Within r2SCAN+SOC, hexagonal MoC₂ [#191] (in the unit cell of MoB₂) is found to have an electronic density of states near the Fermi level (within about 0.2 eV) of 0.672 states/eV per atom and a mean Fermi speed of 5.982 10⁵ m/s. Within r2SCAN, CrB-type ScSi is found to have a V/N of 18.1 Å^3/atom. Within PBEsol, cubic Mo [#229] (under +3% shear between [110] and [001]) is found to have an e-ph coupling constant of 0.432 and an electron mean free path at 300 K of 12.62 nm. Experiment gives unstrained Mo (Im-3m) an electron–phonon coupling constant of 0.41 (by McMillan's formula, inverted McMillan formula from Tc and the Debye temperature). Within PBE, Nb [Im-3m] (at 12 GPa) is found to have an electronic density of states near the Fermi level (within about 0.2 eV) of 1.475 states/eV per atom, a mean Fermi speed of 5.758 10⁵ m/s, an intraband plasma frequency ω_p (isotropic average) of 9.550 eV and a ρ_0λ averaged over transport directions of 3.796 10⁻¹⁶ Ω m². In experiments on Nb (Im-3m) at ambient pressure, the plasma energy is 7.91 eV (from infrared Drude fit, optical) and the product of resistivity and mean free path is 3.72 10⁻¹⁶ Ω m² (the material constant of Mayadas et al.). orthorhombic Sn₃WO₈ [#71] was studied in PBE (remark: doubtful: the cell and its end members may not have kept one structure), where its alloy formation enthalpy from the P42/mnm parent compounds SnO₂ and WO₂ equals 40.00 meV/atom. trigonal SrGaSiH [#156] (under biaxial strain of -2% in the (0001) plane) was studied in PBEsol, where its C44 equals 45.45 GPa, its strain energy per atom equals 8.276 meV/atom, its Voigt-Reuss-Hill Poisson ratio ν_VRH equals 0.202, its isotropic aggregate V_P equals 5.363 km s⁻¹, its polycrystalline transverse sound velocity equals 3.277 km s⁻¹ and its Debye temperature (elastic) equals 414.2 K. Within r2SCAN, gamma-TiAl (pressure: 20 GPa) is found to have a softest optical mode frequency at q = 0 (negative if unstable) of 327.7 cm^-1, an ab-plane electron-phonon resistivity at 300 K of 11.40 μΩ cm, a c-axis resistivity due to electron-phonon scattering at 300 K of 20.54 μΩ cm, an e-ph coupling constant of 0.385 and an electron mean free path at 300 K of 7.114 nm. Experiment gives TiAl (phase not stated) at ambient pressure a resistivity of 48.5 μΩ cm (fused sample). fcc Ca [#225] was studied in revPBE, where its electronic density of states near the Fermi level (within about 0.2 eV) equals 1.172 states/eV per atom and its mean Fermi speed equals 4.276 10⁵ m/s.